Simulation summary

1. Rb$_2$Sr$_6$Pd (P$\bar{3}$m1): r²SCAN+rVV10 average volume per atom 55.0 Å³ per atom
2. LiAgI$_2$ (R$\bar{3}$m): r²SCAN+rVV10 average volume per atom 27.4 Å³ per atom
3. ordered Hf$_{0.5}$Zr$_{0.5}$Ge (P2$_1$/m): r2SCAN average volume per atom 18.5 Å³ per atom
4. calcite-type GaBO$_3$ (R$\bar{3}$c): r²SCAN+rVV10 average volume per atom 8.5 Å³ per atom [experiment: volume = 8.53 Å³/atom (100 K, diffraction)]
5. ZrIrB4 (Cmmm): r2SCAN average volume per atom 9.7 Å³ per atom
6. TlAsO$_2$ (C2/c): r²SCAN+rVV10 average volume per atom 18.6 Å³ per atom
7. Li2SnPoO6 (Pnn2): r²SCAN+rVV10 average volume per atom 11.5 Å³ per atom
8. ReOs$_3$B$_4$ (P$\bar{6}$m2): PBEsol average volume per atom 10.3 Å³ per atom